DFT results

formula	symmetry	case	theory	remark	calculated energy band gap [eV]	experiment
LaCo2Ge(11-20) surface	R-3m	t_film = 8.1 Å	vdW-DF	-	0.00	-
Mg2Zn2SiGeO8	Imm2	-	LAK	-	3.26	-
RuAl	-	(110) film, about 11 Å thick, with Si for the outermost Al	DFT-PBE	-	0.00	-
ordered In0.25Ga0.25Al0.5N	Cm	-	DFT-r2SCAN	-	2.35	-
Sc2YInO6	R3	-	DFT (LDA)	-	3.86	-
Nb2Cr2CN(010) surface	P2_1/m	t_film = 6.1 Å	DFT-HSE06	doubtful	0.00	-
InGaZnO4	R3m	(11-20) surface, 8.3 Å film	DFT-PBEsol	-	1.36	bulk InGaZnO4 (R-3m): band gap 3.5 eV (single crystal)
Ge2SiN4	Pm	-	r2SCAN+rVV10	-	3.18	-
MgSn5O6	Pm	-	HSE06@PBE	-	1.11	-
ordered AlP0.2As0.8(11-20) surface	R3m	t_film = 6.0 Å	WC	-	0.32	-
alpha-quartz silica	P3_121	-	HSE06@PBE	-	7.53	band gap 9.0 eV (quartz, approximate)
indium phosphide(110) surface	-	t_film = 6.3 Å	HSE06@PBE	-	1.33	bulk InP (F-43m): band gap 1.41 eV
CdZnPF	P-6m2	-	DFT-r2SCAN	-	0.00	-
NaLi3Ge8N12	Cm	-	PBEsol0	-	4.86	-
CdCl2-type nickel chloride	-	-	PBE+D3(BJ)	-	1.04	band gap 4.7 eV
Fe2PtNi9	P4/mmm	-	DFT-PBE	-	0.00	-
2H-lead iodide	-	-	HSE06@PBE	-	2.80	band gap 2.55 eV (a direct gap, at about 4 K, from the exciton series)
cubic strontium chloride(110) surface	-	t_film = 17.1 Å	HSE06@PBE	-	5.85	bulk SrCl2 (Fm-3m): band gap 7.5 eV
PtFeCo3Ni3	C2/m	-	DFT-PBEsol	-	0.00	-
Cd3SSeTe	Cm	(010) surface, 6.5 Å film	HSE06@PBE	-	2.37	-
TaWN2	Imm2	-	vdW-DF	-	0.00	-
rutile magnesium fluoride(001) surface	-	t_film = 7.7 Å	DFT-PBE	-	5.89	bulk MgF2 (P42/mnm): band gap 12.0 eV
NaSbSeTe	R3m	(11-20) surface, 10.6 Å film	PBE+D3(BJ)	-	0.80	-
GeSiO4	P21/c	(010) surface, 8.7 Å film	PW91	-	2.82	-
MnCoPtNi	Imma	-	DFT-r2SCAN	-	0.00	-
PbSi2N4	Pm	-	HSE06@PBE	-	1.89	-
ferroelectric LiNbO3	R3c	(11-20) surface, 10.3 Å film	DFT-PBEsol	-	3.11	bulk LiNbO3 (R3c): optical gap 3.8 eV (single crystal, onset of fundamental absorption, approximate)
In3Ga3As5P	Cm	-	DFT-PBEsol	-	0.00	-
AlNO4	P21	-	DFT-r2SCAN	-	6.16	-
Al6As2PSb3	Cm	-	DFT-PBEsol	-	0.40	-
β-gallium(II) sulfide	-	-	r2SCAN+D3(BJ)	-	1.90	band gap 2.5 eV
TiRhCoAl(110) surface	P4mm	t_film = 4.2 Å	DFT-r2SCAN	-	0.00	-